Computed values

We ran PET-OMat-S (machine-learned potential) on orthorhombic calcium carbonate (space group Pnma, orthorhombic) (ε_biax = +1.6% in the (001) plane) and found that its volume is 13.0 Å³ per atom. When unstrained CaCO3 (Pnma) is measured, the volume is 11.35 Å³/atom (diffraction). We ran r2SCAN on orthorhombic Ge3SSe2 (space group Immm, orthorhombic) and found that its volume is 21.3 Å³ per atom. We ran optB88-vdW on SnZnS2 (space group P-6m2) (at 1.5 GPa) and found that its volume is 26.0 Å³ per atom. We ran PBEsol on rhombohedral CdCs2Se2O6 (space group R-3m, rhombohedral) and found that its volume is 18.4 Å³ per atom. Experiment gives it a volume of 18.52 Å³/atom (298 K, diffraction). When orthorhombic Zn6CdO7 (space group Imm2, orthorhombic) (ε_biax = +1.6% in the (010) plane) is calculated with PBEsol, the volume is 12.6 Å³ per atom. When tetragonal Sn3Sr2BaO9 (space group P4/mmm, tetragonal) (+1.6% uniaxial deformation along [110]) is calculated with rigid-ion Morse (force field), the volume is 13.8 Å³ per atom. We ran PET-OMat-S (machine-learned potential) on rhombohedral trilithium hexafluorovanadate (space group R-3, rhombohedral) and found that its volume is 11.1 Å³ per atom. Experiment gives Li3VF6 (C2/c) a volume of 10.46 Å³/atom (diffraction). When cubic trinickel aluminide (space group Fm-3m, cubic) (pressurized to 12 GPa) is calculated with MACE-MPA-0 (machine-learned potential), the volume is 10.7 Å³ per atom. We ran PBE on L12 Zn3Mn (remark: not the ground state) and found that its volume is 14.0 Å³ per atom. As measured, it has a volume of 14.38 Å³/atom (diffraction). When Sn2GeSeTe2 (space group P-3m1) (+0.8% biaxial strain in the (0001) plane) is calculated with PBE, the volume is 29.9 Å³ per atom. We ran PET-MAD-S 1.6 (machine-learned potential) on trigonal Zn2CdTe3 (space group P3m1, trigonal) and found that its volume is 30.6 Å³ per atom. We ran PBE on theta-Al2O3 (space group C2/m) and found that its volume is 9.7 Å³ per atom. Experimentally, it has a volume of 9.37 Å³/atom (diffraction).